First-principles data

GGA-PBEsol gives a (0001) film of silica (t ≈ 7 Å, outermost O atoms replaced with S) a VBM depth below vacuum of 7.14 eV.

PBE0@PBE gives a (11-20) slab of ordered Mg0.5Zn0.5S0.5Se0.5 (P3m1) (4.0 Å thick film) a VBM depth below vacuum of 7.53 eV.

GGA-PBEsol gives a (11-20) slab of ordered Hg0.8Zn0.2Te (R3m) (6.8 Å thick film) a VBM depth below vacuum of 4.97 eV.

r²SCAN predicts that a sheet of Al4TeSeO2 (remark: doubtful) has a VBM depth below vacuum of 4.12 eV.

DFT-LDA predicts that a (100) slab of YTeF (P4/nmm) (10.1 Å thick film) has a VBM depth below vacuum of 4.63 eV.

DFT-LDA gives a (100) slab of rutile-type zirconia (12.3 Å thick film) a VBM depth below vacuum of 7.85 eV.

r²SCAN+D3(BJ) predicts that the (100) surface of BaBiO2Cl (Cmcm) (11.6 Å film) has a VBM depth below vacuum of 6.23 eV.

r²SCAN predicts that Sb at the Pb position in a sheet of lead bromide (25% Sb substitution) has a VBM depth below vacuum of 5.58 eV.

PBE+D3(BJ) predicts that a sheet of Sb2Se2Te (R-3m) (1 layer) has a VBM depth below vacuum of 5.43 eV.

HSE06+D3(BJ) predicts that a (110) slab of chalcopyrite copper gallium diselenide (7.9 Å thick film) has a VBM depth below vacuum of 5.83 eV.

HSE gives the (11-20) surface of Li2ClBr (P3m1) (12.0 Å film) a VBM depth below vacuum of 8.08 eV.

GGA-PBEsol gives the (111) surface of CaF2 (Fm-3m) (9.2 Å film) a VBM depth below vacuum of 8.07 eV. In experiments on CaF2 (Fm-3m), the ionisation energy is 11.96 eV (printed as work function, counted from valence band top).

PBE+D3(BJ) predicts that a sheet of BiSbTe3 (R3m) (2 layers) (remark: doubtful) has a VBM depth below vacuum of 4.76 eV.

r²SCAN gives a (001) slab of nickel tungstate (P2/c) (4.9 Å thick film) a VBM depth below vacuum of 7.23 eV.

GGA-PBE predicts that a (100) slab of zirconium silicate (I-4m2) (9.3 Å thick film) has a VBM depth below vacuum of 5.49 eV.

HSE06@PBE gives a sheet of W4Se7S (R3m) (2 layers) (remark: doubtful) a VBM depth below vacuum of 5.03 eV.

GGA-PBEsol predicts that a (11-20) slab of MgInAlO4 (R3m) (4.9 Å thick film) has a VBM depth below vacuum of 5.65 eV.

HSE06@PBE gives a (110) slab of cadmium telluride (6.9 Å thick film) a VBM depth below vacuum of 5.64 eV. Experimentally, it has an ionisation energy of 5.78 eV ((110) face).

rev-vdW-DF2 gives a sheet of tin monoxide (Pmn2_1) (N = 3 layers) a VBM depth below vacuum of 5.21 eV. When SnO (P4/nmm) is measured, the ionisation energy is 4.65 eV (film, p-type, measured in air, photoelectron spectroscopy in air).

PBE+D3(BJ) gives a sheet of SnPtSSe3 (Pm) (4 layers) (remark: doubtful) a VBM depth below vacuum of 4.79 eV.

HSE06@PBE predicts that the (10-10) surface of wurtzite ZnO (P63mc) (8.5 Å film) has a VBM depth below vacuum of 7.36 eV. When it is measured, the ionisation energy is 7.82 eV ((10-10) face).

GGA-PBE predicts that the (110) surface of Si2CGe (Pmc21) (15.1 Å film) has a VBM depth below vacuum of 4.89 eV.

DFT-LDA gives the (010) surface of Na2Bi2S3Te (Cm) (8.3 Å film) a VBM depth below vacuum of 4.99 eV.

GGA-PBE predicts that a (110) slab of carbon (Fd-3m) (hydrogen-terminated film, 8.8 Å thick) has a VBM depth below vacuum of 3.14 eV.

HSE06@PBE gives a sheet of NbSe2Br2 a VBM depth below vacuum of 5.49 eV.

GGA-PBEsol gives a (10-10) slab of ordered Sn0.5Ge0.5 (P6_3mc) (hydrogen-terminated film, 11.2 Å thick) a VBM depth below vacuum of 4.36 eV.

GGA-PBEsol gives the (110) surface of zinc-blende GaP (F-43m) (9.6 Å film) a VBM depth below vacuum of 5.31 eV. In experiments on the (110) surface of GaP (F-43m), the ionisation energy is 5.98 eV (single crystal, (110) face, 1x1 surface).

DFT-LDA predicts that a sheet of ordered MoS1.5Te0.5 has a VBM depth below vacuum of 5.53 eV.

GGA-PBEsol gives the (001) surface of HfSe2 (P21/c) (9.7 Å film) a VBM depth below vacuum of 5.27 eV.

GGA-PBEsol predicts that a sheet of ordered SnPtSe3.5S0.5 (remark: doubtful: the reference from which the result counts may be unsound) has a VBM depth below vacuum of 5.38 eV.

rSCAN gives a sheet of tolbachite (copper(II) chloride) (1-layer) a VBM depth below vacuum of 7.15 eV.

r²SCAN+D3(BJ) predicts that a sheet of ordered GaSe0.5S0.5 (Cm) (N = 4 layers) (remark: doubtful) has a VBM depth below vacuum of 5.37 eV.